Simulation summary

With r2SCAN meta-GGA, we obtain for Ag5 Al2 Ca1 (space group Immm, orthorhombic) a computed band gap of 0.0 eV.
With r2SCAN meta-GGA, we obtain for H1 Pd1 (space group Fm3̄m, cubic) a computed band gap of 0.0 eV. Experimentally, it has a band gap of 0 eV (a metal, no gap).
Calculations on CsLiNpCl6 (space group P-31c) with HSE06 hybrid DFT yield a computed band gap of 3.8 eV.
With HSE06 hybrid DFT, we obtain for Ag7MnF12 (space group P-1) a computed band gap of 0.4 eV.
With HSE06 hybrid DFT, we obtain for H8 I6 N2 Pt1 (space group Fm3̄m, cubic) a computed band gap of 0.9 eV. When it is measured, the band gap is 1.36 eV (cubic vacancy-ordered double perovskite, UV-vis absorption).
With HSE06 hybrid DFT, we obtain for La4FeGa3O12 (space group P-1) a computed band gap of 3.8 eV.
Calculations on Cs2O (space group P-3m1) with r2SCAN+rVV10 yield a computed band gap of 1.4 eV. In experiments on Cs2O (R-3m), the band gap is 2.0 eV (n-type).
Calculations on ZnNb4Te8 (space group F-43m) with HSE06 hybrid DFT yield a computed band gap of 0.5 eV.